DFT results

intermetallic Y5Ru3 in No. 123 by DFT (r2SCAN) => mean atomic volume 23.8 A^3/atom
CMgN2W2 in No. 194 by DFT (r2SCAN) => mean atomic volume 9.9 A^3/atom
LiYZr15O30 (lithium yttrium zirconium oxide) in No. 1 by DFT (r2SCAN) => mean atomic volume 12.2 A^3/atom
Cs3ScTe3 (cesium scandium telluride) in No. 12 by r2SCAN+rVV10 => mean atomic volume 48.7 A^3/atom
RbNb2O4 (rubidium niobium oxide) in No. 59 by DFT (r2SCAN) => mean atomic volume 15.3 A^3/atom
Rb2Sr2Nb3O10 in I4/mmm by r2SCAN+rVV10 => mean atomic volume 14.4 A^3/atom
Mg3V7C8 (magnesium vanadium carbide) in No. 87 by DFT (r2SCAN) => mean atomic volume 10.6 A^3/atom
intermetallic Pt6SnBi in No. 107 by DFT (r2SCAN) => mean atomic volume 17.9 A^3/atom
Pt3Ge (platinum germanide) in No. 140 by DFT (r2SCAN) => mean atomic volume 15.3 A^3/atom
RbScTe2 (rubidium scandium telluride) in No. 166 by r2SCAN+rVV10 => mean atomic volume 33.6 A^3/atom
CsTaN2 in I-42d by r2SCAN+rVV10 => mean atomic volume 20.9 A^3/atom
LaMg3Sb3 (lanthanum magnesium antimonide) in No. 148 by r2SCAN+rVV10 => mean atomic volume 30.8 A^3/atom
GaTh2Hf3N3 (gallium thorium hafnium nitride) in No. 63 by DFT (r2SCAN) => mean atomic volume 16.9 A^3/atom
Ba2AgTaO5 (barium silver tantalum oxide) in No. 63 by DFT (r2SCAN) => mean atomic volume 16.2 A^3/atom
Ca8Ga12O27 in No. 160 by hybrid DFT (HSE06) => mean atomic volume 15.7 A^3/atom
Li2MgSnSe4 in Pc by r2SCAN+rVV10 => mean atomic volume 25.5 A^3/atom
Ti2WB7 (titanium tungsten boride) in No. 166 by DFT (r2SCAN) => mean atomic volume 8.5 A^3/atom
As2Ca3CdS2Zn in No. 10 by r2SCAN+rVV10 => mean atomic volume 22.6 A^3/atom
xifengite (Fe5Si3) by DFT (r2SCAN) => mean atomic volume 11.4 A^3/atom [expt.: volume = 11.58 Å³/atom (diffraction)]
GeSe in Pnnm by r2SCAN+D4 => mean atomic volume 24.2 A^3/atom [expt.: GeSe (Pnma): volume = 22.91 Å³/atom (diffraction)]
AgCuZnSiSe4 in I-4 by hybrid DFT (HSE06) => mean atomic volume 22.9 A^3/atom
MnHfO3 in R3c by r2SCAN+U => mean atomic volume 12.1 A^3/atom
intermetallic CsIr4Ga2Sn2 in No. 139 by DFT (r2SCAN) => mean atomic volume 21.8 A^3/atom
KS6 (potassium sulfide) in No. 5 by r2SCAN+rVV10 => mean atomic volume 27.5 A^3/atom
Bi2MgO6 (magnesium bismuthate) in No. 162 by DFT (r2SCAN) => mean atomic volume 12.9 A^3/atom
τ-manganese aluminum in No. 123 by DFT (r2SCAN) => mean atomic volume 13.9 A^3/atom
Sr3Co8Si4 (strontium cobalt silicide) in No. 139 by DFT (r2SCAN) => mean atomic volume 18.4 A^3/atom
Sc2HfN3 in P-3m1 by DFT (r2SCAN) => mean atomic volume 11.4 A^3/atom
SrAl2Te4 (strontium aluminum telluride) in No. 125 by r2SCAN+rVV10 => mean atomic volume 33.1 A^3/atom
As7ISr2 in No. 198 by DFT (r2SCAN) => mean atomic volume 28.2 A^3/atom
Tb4Zr2N5 (terbium zirconium nitride) in No. 164 by DFT (r2SCAN) => mean atomic volume 15.3 A^3/atom
TiTa3Al8 in P4/mmm by DFT (r2SCAN) => mean atomic volume 15.9 A^3/atom